Computed values

IrTaSi2 (Pmn21); PET-MAD-S 1.6 (machine-learned potential); heat of formation -0.4 eV/atom
ordered W0.5Mo0.5N (Pmc21), neutral N-site vacancy (VN) (next to 4 Mo and 2 W), 32 atoms/cell; PBEsol; density of states within about 0.4 eV of the Fermi energy 0.427 states/eV per atom
Ta2HfGe2Si4 (C222), (001) slab, d_slab = 6.7 Å; optB86b-vdW (remark: doubtful: it includes the strain energy of another functional's geometry); surface energy γ 2.7 J m-2
Sn3CuAu2 (P-3m1); PET-MAD-S 1.6 (machine-learned potential); bulk elastic modulus 81 GPa
Al3Ga2InAs6 (Cm); PBEsol; heat of formation -0.3 eV/atom
AlGaCl6, Zn substituting for Ga in a sheet, 1 in 4; PBEsol; total magnetic moment per cell 1 μB; maximum local spin moment 0.055 μB
CuCrSe2 (R3m); PBE; density of states within about 0.4 eV of the Fermi energy 0.179 states/eV per atom; spin polarisation of the electronic states near the Fermi level 65.34 %; maximum local spin moment 3.102 μB
corundum-type Lu2S3, (0001) slab, d_slab = 9.0 Å; HSE06@PBE; calculated band-gap energy 3.5 eV [lab value: bulk Lu2S3 (R-3c): band gap = 3.44 eV (295 K, optical absorption edge)]
GaAl2B3N3P3 (P-62m); HSE06@PBE; calculated band-gap energy 0.5 eV
RhAg (P4/mmm); LAK (remark: doubtful: the cell and its end members may not have kept one structure); mixing energy relative to Rh and Ag in the Fm-3m structure 243.0 meV/atom
VTaC2 (P4/mmm), (110) slab, d_slab = 10.8 Å; PBE (remark: doubtful: it includes the strain energy of another functional's geometry); surface energy γ 1.3 J m-2
FeLiP (P4/nmm), (100) slab, d_slab = 3.6 Å; PBEsol (remark: doubtful); work function 4.0 eV
Ta2ScLuO8 (Cm); SevenNet-0 (machine-learned potential); heat of formation -3.3 eV/atom
Fe2O3 (R-3c), (10-11) slab, d_slab = 7.8 Å; PBEsol; total magnetic moment per atom 0.8 μB/atom
ordered Ba0.2Sr0.8 (R-3m); rev-vdW-DF2; calculated band-gap energy 0.0 eV
Sn2Zn2CdMgO8 (C2/m); PBEsol; cell volume per atom 12 Å³ per atom
gamma-TeO2 (P212121), (010) surface, 5.1 Å film; HSE03; calculated band-gap energy 4.0 eV [lab value: TeO2 (P41212): optical gap = 3.69 eV (from a Tauc plot for an indirect gap, at room temperature, by diffuse reflectance, on a powder)]
B2 RuSi, (110) slab, d_slab = 8.3 Å; LDA; calculated band-gap energy 0.0 eV [lab value: bulk RuSi (P213): band gap = 0.31 eV (activated resistivity)]
Ir7Sc4Si6 (Im-3m), Ti-on-Sc substitution (TiSc), 1/8 substitution; LAK; density of states within about 0.4 eV of the Fermi energy 0.399 states/eV per atom
Nb2TaCN2 (Immm), Hf-on-Nb substitution (HfNb), with 25% hafnium; r²SCAN+rVV10; density of states within about 0.4 eV of the Fermi energy 0.360 states/eV per atom
HgK2O2 (I4/mmm), (110) slab, d_slab = 8.3 Å; PBEsol; conduction band minimum below the vacuum level 2.0 eV
ordered Ga0.2Al0.8As (Imm2); PBE+D3; hole effective mass (harmonic mean over directions) 0.201 m_0
Ta2HfSi6 (C222), (001) slab, d_slab = 13.3 Å; r2SCAN; surface energy γ 2.5 J m-2
NiCoGeSi (Pmc21), (010) slab, d_slab = 11.6 Å; LDA; work function 4.6 eV